We ran PBE on ZnZrO3 (space group #161) (remark: without LO-TO splitting) and found that its highest Γ-point phonon frequency is 710 1/cm. We ran Stillinger-Weber (force field) on Hg2SSe (space group Cm) (remark: without LO-TO splitting) and found that its highest Γ-point phonon frequency is 339 1/cm. We ran r2SCAN on GaAl2As3 (space group #156) (remark: without LO-TO splitting) and found that its highest Γ-point phonon frequency is 378 1/cm. When TaVCo6 (space group #187) is calculated with SevenNet-l3i5 (machine-learned potential) (remark: without LO-TO splitting), the highest Γ-point phonon frequency is 290 1/cm. We ran PET-OMat-S (machine-learned potential) on MnFe6Pt (space group #123) (remark: without LO-TO splitting) and found that its highest Γ-point phonon frequency is 290 1/cm. We ran WC on tetragonal ZrOS (remark: without LO-TO splitting) and found that its highest Γ-point phonon frequency is 569 1/cm. In experiments on unstrained GaN (P63mc), the highest zone-centre phonon is 692 cm⁻¹ (300 K, inelastic x-ray scattering). When wurtzite GaN (space group P63mc) (+1% biaxial strain in the (0001) plane) is calculated with PBE (remark: without LO-TO splitting), the highest Γ-point phonon frequency is 646 1/cm. We ran PBEsol on Cd4HgSe5 (space group #44) (remark: without LO-TO splitting) and found that its highest Γ-point phonon frequency is 191 1/cm. When Ge5Si (space group #44) (-3% strain along [100], no Poisson relaxation) is calculated with PBEsol (remark: without LO-TO splitting), the highest Γ-point phonon frequency is 404 1/cm. We ran PET-OMat-S (machine-learned potential) on Ge3C (space group P3m1) (remark: without LO-TO splitting) and found that its highest Γ-point phonon frequency is 572 1/cm. When SnPt2S6 (space group #162) is calculated with SevenNet-l3i5+D3(BJ) (machine-learned potential) (remark: without LO-TO splitting), the highest Γ-point phonon frequency is 318 1/cm. We ran SevenNet-l3i5 (machine-learned potential) on TiNiSi2 (space group P4/mmm) (remark: without LO-TO splitting) and found that its highest Γ-point phonon frequency is 343 1/cm. When InGa3S4 (space group #156) is calculated with r2SCAN+D3(BJ) (remark: without LO-TO splitting), the highest Γ-point phonon frequency is 354 1/cm. Measurements on unstrained PbTiO3 (tetragonal, P4mm) find a highest zone-centre phonon of 794 cm⁻¹ (single crystal, A1(LO3) mode, Raman). We ran PBEsol on tetragonal PbTiO3 (space group P4mm) (+3% biaxial strain in the (110) plane, other dimensions held) (remark: without LO-TO splitting) and found that its highest Γ-point phonon frequency is 698 1/cm. We ran rVV10 on WMo3S8 (space group P-6m2) (-2.4% biaxial strain in the (0001) plane, other dimensions held) (remark: without LO-TO splitting) and found that its highest Γ-point phonon frequency is 457 1/cm. When a two-dimensional crystal of GeSe is calculated with LDA (remark: without LO-TO splitting), the highest Γ-point phonon frequency is 237 1/cm. When WMo (space group #65) (under biaxial strain of +2% in the (010) plane, other dimensions fixed) is calculated with PBE (remark: without LO-TO splitting), the highest Γ-point phonon frequency is 220 1/cm. When SnCl4 (space group #13) is calculated with PBE+D3(BJ) (remark: without LO-TO splitting), the highest Γ-point phonon frequency is 351 1/cm. We ran PBE on BaNCSCl (space group #11) (+3% strain along [010], no Poisson relaxation) (remark: without LO-TO splitting) and found that its highest Γ-point phonon frequency is 2072 1/cm. When AuAsSn2O6 (space group #25) is calculated with MACE-MPA-0 (machine-learned potential) (remark: without LO-TO splitting), the highest Γ-point phonon frequency is 700 1/cm. When hcp Li is calculated with r2SCAN (remark: without LO-TO splitting), the highest Γ-point phonon frequency is 323 1/cm. When Ga5P3As2 (space group #160) is calculated with GFN1-xTB (tight binding) (remark: without LO-TO splitting), the highest Γ-point phonon frequency is 335 1/cm. When Ge3Si5 (space group #25) ((001) plane strained biaxially by +1%) is calculated with GFN1-xTB (tight binding) (remark: without LO-TO splitting), the highest Γ-point phonon frequency is 432 1/cm. We ran PET-OMat-S (machine-learned potential) on FeNi9 (space group #187) (remark: without LO-TO splitting) and found that its highest Γ-point phonon frequency is 296 1/cm.